Ba5ZnIn2, (010) film, about 7 Å thick (on the ordered crystal's own axes) by MS0 => work function 2.12 eV
(11-20)-oriented trigonal BaInGe surface (No. 156), film thickness 4.6 Å by HSE06 hybrid DFT (remark: doubtful: it includes the strain energy of another functional's geometry) => surface energy 0.63 J/m²
Nb2W5Mo5 (C2/m), neutral W vacancy (next to 6 Mo and 2 W), 36-atom cell by r2SCAN meta-GGA => density of electronic states g(E) within roughly 0.4 eV on either side of the Fermi level 0.544 states/eV per atom
tetragonal Ti4Cu3Al (No. 99), V_Cu (q = 0) (site 3 of 3), 32-site supercell by HSE06 hybrid DFT => density of electronic states g(E) within roughly 0.4 eV on either side of the Fermi level 0.379 states/eV per atom
Co4Al3Ge (Pmmm), Mn substituting for Co (next to 8 Al), 1 in 16 by DFT (PBEsol) => substitutional energy 0.76 eV
ScBiSb2Se6, neutral Se vacancy (site 6 of 6) in a sheet, 20-atom cell by r2SCAN+rVV10 (remark: doubtful) => VBM depth below vacuum 5.10 eV
(110)-oriented tetragonal ordered Nb2W0.5Mo2.5 surface (No. 123), film thickness 4.5 Å by r2SCAN+SOC => work function 4.43 eV
FeCo2Pt, (100) film, about 7 Å thick, with Ru for the outermost Fe by DFT (PBEsol) => net magnetization 1.49 μ_B/atom
(100)-oriented tetragonal NbCu2 surface (No. 139), film thickness 4.1 Å by HSE06 hybrid DFT => density of electronic states g(E) within roughly 0.2 eV on either side of the Fermi level 0.539 states/eV per atom
(100)-oriented tetragonal In2Ga2BAs5 surface (No. 119), film thickness 5.9 Å by HISS => electron affinity χ 4.98 eV
YbMnSb2 (P4/nmm), Cd substituting for Sb (8-fold site), 1 in 16 by PET-OMat-S+D3(BJ) (machine-learned potential) => substitutional energy 0.25 eV
YAuO2 (R-3m), (10-10) surface, 10.2 Å film by SG4 => work function 4.38 eV
trigonal Ge2Bi2S5 (No. 164), atomically thin sheet, 1 ML by HSE06 hybrid DFT => calculated minimum direct band gap 1.183 eV
rhombohedral La8As3P3N (No. 166), Se_P, 1/6 substitution by DFT-LDA (remark: doubtful: it includes the strain energy of another functional's geometry) => substitutional energy -1.15 eV
monoclinic BeHg3Zn2Te6 (No. 8), Cl_Te (next to 1 Hg and 3 Zn), 1/18 substitution by r2SCAN meta-GGA => unit-cell parameter a 16.33 Å, lattice constant b 4.405 Å, unit cell dimension c 10.67 Å, doped-site bond distance d_avg, averaged over the 4 nearest neighbours 2.840 Å, relative variation of the volume per atom 0.427 %
PtNb2S6, neutral S vacancy (site 1 of 3) in a sheet, 27-atom cell, from the pure elements by HSE06 hybrid DFT (remark: doubtful: it includes the strain energy of another functional's geometry) => defect formation energy 2.62 eV
triclinic ordered Zr0.5Ti0.5Se1.25Te0.75 (No. 1) by DFT-LDA => density of electronic states g(E) within roughly 0.4 eV on either side of the Fermi level 0.420 states/eV per atom
Nb4MoS10 (R3m), neutral S vacancy (site 5 of 10), 45-atom cell by HSE06+D3(BJ) => density of electronic states g(E) within roughly 0.4 eV on either side of the Fermi level 0.433 states/eV per atom
monoclinic Ti3VMoC5 (No. 8) by r2SCAN+SOC => formation energy from the elements -0.77 eV atom⁻¹
trigonal magnesium iodide (No. 156), atomically thin sheet, thickness of 4 layers by r2SCAN+D3(BJ)+SOC => CBM effective mass 0.41 m₀
tetragonal Pd9CuIn2 (No. 123), V_Pd (q = 0) (site 4 of 4), 24-atom supercell, elemental reference states by HSE06 hybrid DFT (remark: doubtful: it includes the strain energy of another functional's geometry) => defect formation energy 1.07 eV
Ra2ScPtO6 (Fm-3m), neutral O interstitial, 40-atom cell by DFT (PBEsol) => density of electronic states g(E) within roughly 0.4 eV on either side of the Fermi level 0.460 states/eV per atom
orthorhombic strontium yttrium oxide (No. 63), Na_Sr, 1/4 substitution by HSE06 hybrid DFT (remark: doubtful: it includes the strain energy of another functional's geometry) => substitutional energy 5.29 eV
tetragonal ErIr2Si2 (No. 139) by DFT (PBEsol) => spin polarization near the Fermi level -74.14 %, largest local magnetic moment (spin contribution) 2.552 Bohr magnetons [experiment: ordered moment = 8.76 μB (for Er, neutron diffraction and Mössbauer study)]
tetragonal InAl2NP2 (No. 119), V_N (q = 0), 30-site supercell by DSH => calculated maximum bandgap in the neighbourhood of the Fermi energy 0.712 eV, calculated energy gap between occupied and unoccupied states 0.000 eV
tetragonal Sr2PdIn2Sn4 (No. 139), In_Sn (q = 0), 36-atom supercell, elemental reference states by r2SCAN meta-GGA => defect formation energy -0.22 eV
(001)-oriented cubic MoPd12 surface (No. 204), film thickness 11.0 Å by DFT (PBEsol) => density of electronic states g(E) within roughly 0.2 eV on either side of the Fermi level 1.152 states/eV per atom
trigonal Zr3IrRhAuZn3 (No. 143), Li_Zn, 1/9 substitution by HSE06 hybrid DFT => substitutional energy 0.60 eV
monoclinic BiTeSe4 (No. 10), atomically thin sheet, thickness of 2 layers by rVV10 => work function 5.83 eV
monoclinic Y2ScZr3N6 (No. 12), Zr_Y (q = 0), 36-site supercell by r2SCAN meta-GGA => mean outward NN displacement Δr around the defect -0.059 Å, greatest distance moved by any host atom 0.066 Å
V3Al2C (P4132), B substituting for C, 1 in 4 by DFT (PBEsol) => density of electronic states g(E) within roughly 0.4 eV on either side of the Fermi level 0.533 states/eV per atom
orthorhombic Ti5Cr (No. 65) by r2SCAN meta-GGA => unit-cell parameter a 4.523 Å, lattice constant b 13.93 Å, unit cell dimension c 3.081 Å, density 4.984 g cm⁻³, mean nearest-neighbour (NN) spacing 2.617 Å, minimum atomic pair distance r_min 2.453 Å